compound	symmetry	case	lab value	method	remark	formation enthalpy [eV atom⁻¹]
tetragonal NbTaSe<sub>8</sub>I	I422, No. 97	-	-	PBE	doubtful: it includes the strain energy of another functional's geometry	-0.56
orthorhombic Mo<sub>3</sub>NbSe<sub>8</sub>	Pmm2, No. 25	-	-	LDA	-	-0.74
YScAl2N4	Pmmm	-	-	LDA	-	-1.57
trigonal NbTa<sub>2</sub>Na<sub>3</sub>O<sub>9</sub>	P-3m1, No. 164	-	-	TPSS	doubtful: it includes the strain energy of another functional's geometry	-2.55
Fe3Ni5	Amm2	-	-	PET-OMat-S (machine-learned potential)	-	-0.02
trigonal Ta<sub>2</sub>SrBa<sub>3</sub>O<sub>9</sub>	P-3m1, No. 164	-	-	PBEsol	-	-3.07
K2BiSbF12	Cmmm	-	-	PBEsol	-	-2.40
rhombohedral SnSb<sub>2</sub>Te<sub>4</sub>	R-3m, No. 166	-	formation enthalpy -143.6 kJ/mol (powder, 298 K, EMF of concentration cells)	LAK	doubtful: it includes the strain energy of another functional's geometry	-0.06
BiSb<sub>3</sub>Te<sub>4</sub>Se<sub>2</sub>	-	isolated sheet	-	PBEsol	-	-0.15
Sn<sub>3</sub>GeN<sub>2</sub>Br<sub>2</sub>	-	isolated sheet	-	PBE	-	-0.11
monoclinic SnSi<sub>3</sub>Ge<sub>2</sub>N<sub>8</sub>	Pm, No. 6	-	-	MACE-MPA-0+D3(BJ) (machine-learned potential)	-	-0.63
orthorhombic Pt<sub>3</sub>Cu<sub>2</sub>La	Cmmm, No. 65	-	-	r2SCAN	-	-0.71